| Crystal | Space group | System | Functional | Remark | Result | experiment |
|---|---|---|---|---|---|---|
| H-terminated Si(001)-(2×1) under +3.0% in-plane strain | - | reaction Si3H8(g) + H* → SiH3* + Si2H6(g) (exchange with a surface group; the molecule's Si atom gives one of its own H atoms to the leaving group, and takes the surface's) at a surface Si atom, surface supercell of 2.51 nm² | transition-state theory on RPBE//r²SCAN+rVV10 | not checked against measurements | base-10 logarithm of the per-site rate (s⁻¹, per free site) of barrier crossing from the gas at 1 Torr and 400 °C -14.4; base-10 logarithm of the per-site rate (s⁻¹, per free site) of barrier crossing from the gas at 1 Torr and 600 °C -10.8; base-10 logarithm of the per-site rate (s⁻¹, per free site) of barrier crossing from the gas at 1 Torr and 800 °C -8.5; base-10 logarithm of the per-site rate (s⁻¹, per free site) of barrier crossing from the gas at 1 Torr and 1000 °C -6.9 | - |
| an isolated pair of neutral Si and Ge atoms | - | lowest electronic state found, positive if the Ge end is positive | scalar-relativistic r²SCAN | - | μ(R = 1.1 Å) -0.07 D; μ(R = 1.2 Å) -0.06 D; μ(R = 1.3 Å) -0.05 D; μ(R = 1.4 Å) -0.03 D; μ(R = 1.5 Å) -0.03 D; μ(R = 1.6 Å) -0.02 D | - |
| NH2 adsorbed on bare α-Al2O3(0001) | - | coverage 0.73 per nm², intact | r²SCAN+rVV10 | - | surface distortion energy 0.39 eV; deformation energy of the adsorbate 0.03 eV; E_int between the deformed adsorbate and surface -2.14 eV; nonlocal correlation contribution to the adsorption energy (dispersion) -0.11 eV; change in zero-point energy upon adsorption 0.15 eV; highest harmonic vibrational frequency of the adsorbate 3587 1/cm | - |
| the reaction C2H4* → CH2CH* + H* on Co(0001) | - | - | harmonic transition-state theory on r²SCAN+rVV10//rev-vdW-DF2 | the same calculation in rev-vdW-DF2 missed its lab check on barriers | log10 of the rate constant of the forward reaction in s⁻¹ at 200 °C 7.3; log10 of the rate constant of the forward reaction in s⁻¹ at 300 °C 8.3; log10 of the rate constant of the forward reaction in s⁻¹ at 400 °C 9.0; 300 °C reverse rate constant per site at unit coverages, log10(k/s⁻¹) 8.8; common logarithm of the reaction probability per molecule striking the surface from the gas at 300 °C 0.0 | - |
| 1T-HfS2 | P-3m1 | Cl_i defect, atoms exchanged with reservoirs of the pure elements | rev-vdW-DF2 with HSE06 band edges | a lower state may be missing; the guest may have taken a host atom's site; not converged with the cell's size; not checked against measurements | formation energy (EF = Eg/2) 0.45 eV; favoured charge state with the Fermi energy at the middle of the band gap 1 e | - |
| reaction Ru(dmbd)(CO)3* → Ru(dmbd)(CO)2* + CO* on Ru(0001) precovered with 10.1 H per nm² | - | 1.59 nm² cell, dmbd: 2,3-dimethylbutadiene | harmonic transition-state theory on optB88-vdW//rev-vdW-DF2 | the same calculation in rev-vdW-DF2 missed its lab check on clean surfaces' barriers; the search may have missed a lower arrangement of the layer; may be too fast, as any rise to the separated fragments isn't counted | log10 of the rate constant of the forward reaction in s⁻¹ at 200 °C 11.0; log10 of the rate constant of the forward reaction in s⁻¹ at 300 °C 11.4; log10 of the rate constant of the forward reaction in s⁻¹ at 400 °C 11.7; log10 of the unblocked reaction probability per gas-surface encounter at 300 °C (no blocking by the layer) 0.0 | - |
| gaseous GeF2Cl2 | - | name: dichlorodifluorogermane | CCSD(T)//ωB97X-D3(BJ) | - | vertical ionization potential 12.81 eV | - |
| amorphous SiO2 with 4.1 OH per nm² | - | reaction O-H* + CCTBA → O-Co2(CO)6(C6H10·H)* (CCTBA = dicobalt hexacarbonyl tert-butylacetylene), 1.45 nm² cell | optB88-vdW//r²SCAN+rVV10 | r2SCAN+rVV10 missed its lab check on barriers; one patch of a glass that a learned potential made; the adsorbed and transition states count from slightly different forms of the surface; the reference surface relaxed to a lower form; the slab has a lower form | ETS − EIS, with the adsorbed state as initial state (IS) 1.40 eV | - |
| TiN(100) (clean surface) | - | C atom (bonded to 4 C) of intact adsorbed tBuCOOH, at a coverage of 0.86/nm² | PBEsol ΔSCF on r²SCAN+rVV10 geometries | its lab check passed, but had no case like this; at best metastable, as a reacted form is lower; the hole is probably overscreened in this small cell | binding energy Eb of the carbon 1s level with respect to the Fermi energy after calibration to one experimental line 286.19 eV | - |
| CH3OH adsorbed on Ni/Si-terminated NiSi(111) | - | - | optB88-vdW//rev-vdW-DF2 | the same calculation in rev-vdW-DF2 missed its lab check on binding energies | adsorption Gibbs free energy ΔG_ads(T, p) at T = 200 °C and p = 10 Pa, harmonic approximation 0.38 eV; adsorption Gibbs free energy ΔG_ads(T, p) at T = 300 °C and p = 10 Pa, harmonic approximation 0.62 eV; adsorption Gibbs free energy ΔG_ads(T, p) at T = 400 °C and p = 10 Pa, harmonic approximation 0.86 eV | - |
| YPb3 | Pm-3m | - | RPBE | - | lattice constant a 4.957 Å | a = 4.823 Å (diffraction) |
| monoclinic HfO2(-111) ALD starting surface with 2.3 terminal hydroxyls and 2.3 bridging hydroxyls (OH) per nm² | - | reaction O-SiMe2(NMe2)* + H2O → O-SiMe2(OH)* + HNMe2 (co-reactant's ligand exchange; following O-H* + SiMe2(NMe2)2 → O-SiMe2(NMe2)* + HNMe2; the grafted Si is bonded to one O of the surface), surface supercell of 1.31 nm² | r²SCAN+rVV10 | - | R(Si-N) in the transition-state geometry, bond broken 1.90 Å; lower limit of the transition-state imaginary frequency 320 1/cm | - |
| Zr5CdPb3 | P63/mcm | r²SCAN geometry | DFT (PBEsol) | - | ρλ along the a axis at constant λ 43.9 ×10⁻¹⁶ Ω m²; product of bulk resistivity and electron mean free path for current along c, with constant mean free path 11.5 ×10⁻¹⁶ Ω m²; resistivity times electron mean free path (same λ for all states, from the directional mean of the conductivity) 22.7 ×10⁻¹⁶ Ω m² | - |
| Si(NH2)(OH)2-NHSiH3 + H3O⁺ acid hydrolysis reaction in water (Si–N cleavage, silicon nitride cluster model) | - | 3 additional explicit water molecules, 1 M etchant, associative mechanism | r²SCAN-D4/SMD//B3LYP-D4 | this method missed its lab check; in ωB97M-V/SMD it lies below a neighboring minimum, so is no barrier from that side | ΔG‡(TS2, H transfer) measured from the separated reactants at 25 °C -14.7 kJ/mol | - |
| the gas-phase dissociative electron attachment e⁻ + RhH3 → RhH2 + H⁻ | - | - | CCSD(T)//ωB97X-D3(BJ) | not checked against measurements | reaction threshold energy from thermochemistry at 0 K 2.22 eV | - |
| amorphous indium gallium zinc oxide with an atomic ratio of In:Ga:Zn = 3:2:1 | - | Ga atom (bonded to 4 O at 1.80 to 1.93 Å), quenched sample no. 1, free of defects | r²SCAN with semicore states | such values missed their lab check; a learned potential made the glass | quadrupole interaction constant C_Q of the ⁷¹Ga nucleus 28.7 MHz | - |